DFT results

1. ScNbSn4 in I422: MACE-MPA-0 (machine-learned potential) (remark: without LO-TO splitting) ω_max(Γ) 241 1/cm
2. CoNiTe2 in P-3m1, +1% [0001] uniaxial strain: SevenNet-l3i5 (machine-learned potential) ΔE vs. the undeformed cell 0.790 meV atom⁻¹, σ (uniaxial, tension positive) 1.404 GPa
3. Ca2NH in P-3m1, shear strain of +1.5% between the [11-20] and [1-100] directions: PBE (remark: without LO-TO splitting) ω_max(Γ) 738 1/cm
4. ordered GaP0.5As0.5 in P3m1, with the lattice vectors of Al2PAs: PBE CBM effective mass 0.10 m_e
5. Mo2Pt in R32: vdW-DF ΔH_f -0.12 eV/atom
6. Si3N4 in Fd-3m, with the lattice vectors of Ge3N4: HSE06@PBE theoretical band gap 3.81 eV [lab value: unstrained Si3N4 (amorphous): band gap 5.0 eV (298 K)]
7. InTe, freestanding sheet: LDA E_vac − E_VBM 5.55 eV
8. SnGeInSb3Te8 in Pm: r²SCAN atomic volume 31.8 Å³ per atom
9. SC16 GaAs in Pa-3, at 3 GPa: PBE atomic volume 21.1 Å³ per atom [lab value: GaAs (F-43m) at ambient pressure: volume 22.59 Å³/atom (diffraction)]
10. La3Al3N2O6 in Cm, +2.4% uniaxial strain along [001]: PET-OMat-S (machine-learned potential) atomic volume 15.5 Å³ per atom
11. SrScSn2Si2 in Amm2, (001) biaxial strain, ε_∥ = -1.5%, ε_⊥ = 0: LDA density of states within about 0.2 eV of the Fermi energy 0.435 states/eV per atom, average in-plane stress (σ_xx + σ_yy)/2 (tensile > 0) -2.388 GPa
12. MgZnPI in P3m1, (0001) plane strained biaxially by +1.6%: PBE atomic volume 30.1 Å³ per atom
13. ordered HgS0.5Te0.25Se0.25 in P-4m2, (110) biaxial strain, ε_∥ = +3.6%, ε_⊥ = 0: PBEsol ΔE vs. the undeformed cell 22.66 meV atom⁻¹, average in-plane stress (σ_xx + σ_yy)/2 (tensile > 0) 3.304 GPa
14. TiTaWMo in Cmm2, (010) plane strained biaxially by +0.8%: PBE density of states within about 0.2 eV of the Fermi energy 1.128 states/eV per atom, ΔE vs. the undeformed cell 1.608 meV atom⁻¹, average in-plane stress (σ_xx + σ_yy)/2 (tensile > 0) 2.004 GPa
15. ZrBr4 in P2/c: r2SCAN+D3(BJ) ΔH_f -1.82 eV/atom [lab value: ZrBr4 (cubic, Pa-3): formation enthalpy -760.7 kJ/mol (298 K)]
16. ordered In0.5Ga0.5Te in R-3m: PBE a 4.297 Å, unit-cell parameter c 21.20 Å, density 6.464 g cm⁻³, average nearest-neighbor distance ⟨d_NN⟩ 3.025 Å
17. AuSbSSe in R3m, at 3 GPa: PBEsol (remark: doubtful) hole effective mass (harmonic mean over directions) 0.543 m_e
18. Al2BN3, freestanding sheet: PBE lowest zone-center optical phonon frequency (negative if imaginary) 190.6 1/cm
19. Ni3Sn2Bi2 in C2/m, -3% biaxial strain in the (010) plane: r²SCAN atomic volume 18.7 Å³ per atom
20. ScBN2 in P4/mmm: PET-OMAD-S (machine-learned potential) G_H 166.5 GPa, Young's modulus (Voigt–Reuss–Hill average) 403.5 GPa, elastic stiffness constant C11 541.7 GPa, elastic stiffness constant C12 20.42 GPa, elastic stiffness constant C13 140.0 GPa, elastic stiffness constant C33 413.9 GPa
21. ordered W0.25Mo0.75O3 in Pm, +0.75% [100] uniaxial strain: rVV10 theoretical smallest direct gap 2.456 eV
22. K2SbNbO6 in Pmm2: MACE-MPA-0 (machine-learned potential) atomic volume 13.2 Å³ per atom
23. Ti2C in Fd-3m: LAK (remark: doubtful: it includes the strain energy of another functional's geometry) ΔH_f -0.69 eV/atom
24. ordered In0.375Al0.625N in P3m1: HSE06@PBE theoretical band gap 1.49 eV